Simulation summary

With r2SCAN+D3(BJ), we obtain for Sb<sub>2</sub>AlP<sub>3</sub> (I-4m2) a N(E) within ~0.2 eV of E<sub>F</sub> of 0.236 states/eV per atom.

Calculations on RhPtAgAl<sub>3</sub> (P4mm) (at the lattice parameters of RhPtNiAl<sub>3</sub>) with PW91 yield a N(E) within ~0.2 eV of E<sub>F</sub> of 0.350 states/eV per atom.

Calculations on NiAs-type CuSn (P6<sub>3</sub>/mmc) with GGA-PBE yield a N(E) within ~0.2 eV of E<sub>F</sub> of 0.330 states/eV per atom and an average band velocity magnitude at E<sub>F</sub> of 11.53 10⁵ m/s.

Calculations on C15 ZrMo<sub>2</sub> (Fd-3m) with r²SCAN yield a N(E) within ~0.2 eV of E<sub>F</sub> of 0.498 states/eV per atom.

Calculations on MoSiC2 (P-4m2) with DFT-LDA yield a N(E) within ~0.2 eV of E<sub>F</sub> of 0.693 states/eV per atom and an average band velocity magnitude at E<sub>F</sub> of 3.752 10⁵ m/s.

With PW91, we obtain for ZrIr<sub>3</sub> (P6<sub>3</sub>/mmc) a N(E) within ~0.2 eV of E<sub>F</sub> of 0.697 states/eV per atom.

With GGA-PBE, we obtain for B1 scandium arsenide (at 15 GPa) a N(E) within ~0.2 eV of E<sub>F</sub> of 0.133 states/eV per atom.

Calculations on NiCuAl (P3m1) with r²SCAN yield a N(E) within ~0.2 eV of E<sub>F</sub> of 0.511 states/eV per atom, an average band velocity magnitude at E<sub>F</sub> of 5.190 10⁵ m/s, a G<sub>H</sub> of 59.91 GPa, a polycrystalline Young's modulus (Hill) of 158.9 GPa, an elastic stiffness constant C<sub>11</sub> of 239.1 GPa and an elastic stiffness constant C<sub>12</sub> of 108.0 GPa.

With GGA-PBEsol, we obtain for β-strontium disilicide a N(E) within ~0.2 eV of E<sub>F</sub> of 0.273 states/eV per atom, a G<sub>H</sub> of 41.29 GPa, a polycrystalline Young's modulus (Hill) of 100.5 GPa, an elastic stiffness constant C<sub>11</sub> of 87.22 GPa, an elastic stiffness constant C<sub>12</sub> of 41.63 GPa and an elastic stiffness constant C<sub>13</sub> of 30.11 GPa.

Calculations on NaAlSi (P4/nmm) (at 4 GPa) with WC yield a N(E) within ~0.2 eV of E<sub>F</sub> of 0.147 states/eV per atom.

With LAK, we obtain for hcp Re (P63/mmc) (at 4 GPa) a N(E) within ~0.2 eV of E<sub>F</sub> of 0.756 states/eV per atom and an average band velocity magnitude at E<sub>F</sub> of 5.733 10⁵ m/s.

Calculations on bcc molybdenum (at 5 GPa) with r²SCAN yield a N(E) within ~0.2 eV of E<sub>F</sub> of 0.561 states/eV per atom, an average band velocity magnitude at E<sub>F</sub> of 8.415 10⁵ m/s, a directionally averaged bare plasma frequency of 8.858 eV and a product of resistivity and electron mean free path, averaged over directions of 6.091 10⁻¹⁶ Ω m². As measured, Mo (Im-3m) has a product of resistivity and mean free path of 6.2 10⁻¹⁶ Ω m² (film, 295 K, by Fuchs' model, Fuchs-Sondheimer fit of resistivity against thickness). As measured, Mo (Im-3m) at ambient pressure has a plasma energy of 7.5 eV.